First-principles data

We ran HSE06 on tetragonal MnIn₂O₄ (space group I4₁/amd, #141) and found that its calculated width of the largest electronic gap close to EF is 2.335 eV, its calculated HOMO-LUMO energy gap ΔEHL is 2.335 eV and its largest local spin magnetic moment μ_spin is 4.142 μ_B. When Ge3Si3N8 (space group Cc) is calculated with HSE03, the calculated width of the largest electronic gap close to EF is 4.616 eV and the calculated HOMO-LUMO energy gap ΔEHL is 4.616 eV. When a neutral Bi-on-Se antisite (site 2 of 4) in a sheet of BiSb3Se4Te2 (20-atom cell) is calculated with r2SCAN, the calculated width of the largest electronic gap close to EF is 0.681 eV and the calculated HOMO-LUMO energy gap ΔEHL is 0.000 eV. When an In-on-Al substitution in alpha-calcium pentafluoroaluminate (1 in 4) is calculated with PBE, the calculated width of the largest electronic gap close to EF is 5.861 eV and the calculated HOMO-LUMO energy gap ΔEHL is 5.861 eV. We ran PBEsol on a Sb-on-Ge substitution (4-fold site) in rhombohedral Ge₂SiN₄ (space group R3m, #160) (1 in 8) and found that its calculated width of the largest electronic gap close to EF is 1.703 eV and its calculated HOMO-LUMO energy gap ΔEHL is 0.000 eV. When KTaO3 (space group Pm-3m) is calculated with RPBE, the calculated width of the largest electronic gap close to EF is 2.126 eV and the calculated HOMO-LUMO energy gap ΔEHL is 2.126 eV. As measured, KTaO3 (Pm-3m) has a band gap of 3.5 eV (powder, diffuse reflectance). When neutral antisite In on the Al sublattice in rhombohedral AlInGa₂O₆ (space group R3, #146) (40-atom cell) is calculated with PBEsol, the calculated width of the largest electronic gap close to EF is 2.550 eV and the calculated HOMO-LUMO energy gap ΔEHL is 2.550 eV. We ran SCAN on B at a substitutional site in BC8 carbon (1 in 32) and found that its calculated width of the largest electronic gap close to EF is 2.445 eV and its calculated HOMO-LUMO energy gap ΔEHL is 0.000 eV. In the lab, undoped C (diamond, Fd-3m) shows a band gap of 5.4 eV (0 K). We ran LDA on a neutral Bi vacancy defect in demicheleite-(Cl) (bismuth sulfochloride) (24-atom cell) and found that its calculated width of the largest electronic gap close to EF is 0.991 eV and its calculated HOMO-LUMO energy gap ΔEHL is 0.000 eV. In experiments on undoped BiSCl (Pnma), the band gap is 1.9 eV (powder). We ran LDA on Al3B5N8 (space group Cm) and found that its calculated width of the largest electronic gap close to EF is 3.051 eV and its calculated HOMO-LUMO energy gap ΔEHL is 3.051 eV. When the neutral H interstitial in zinc-blende ZnTe (32-atom cell) is calculated with PBEsol, the calculated width of the largest electronic gap close to EF is 1.370 eV and the calculated HOMO-LUMO energy gap ΔEHL is 0.000 eV. As measured, undoped ZnTe (F-43m) has a band gap of 2.2 eV (approximate). We ran HSEsol on a neutral Li interstitial in MnO (space group R-3m) (28-atom cell) (remark: doubtful: the moment doesn't fit the electron count, so bands are partly filled on this k-mesh) and found that its calculated width of the largest electronic gap close to EF is 2.483 eV, its calculated HOMO-LUMO energy gap ΔEHL is 0.000 eV, its total spin moment per cell is 0.750 μ_B and its largest local spin magnetic moment μ_spin is 4.506 μ_B. In the lab, undoped MnO (Fm-3m) shows a band gap of 3.7 eV.